DFT results

At the DFT (PBE) level, NaLaW2O8 in I-4 shows an atomic volume of 14.4 Å³/atom.
At the SevenNet-0+D3(BJ) (machine-learned potential) level, CdTiO3 in R3c shows an atomic volume of 11.5 Å³/atom. When CdTiO3 (Pna21) is measured, the volume is 11.03 Å³/atom (diffraction).
According to r2SCAN meta-GGA, ordered PbSe0.75S0.25 in Pm-3m has an atomic volume of 28.8 Å³/atom.
According to DFT (PBEsol), In3AlSb2As2 in C2 has an atomic volume of 29.8 Å³/atom.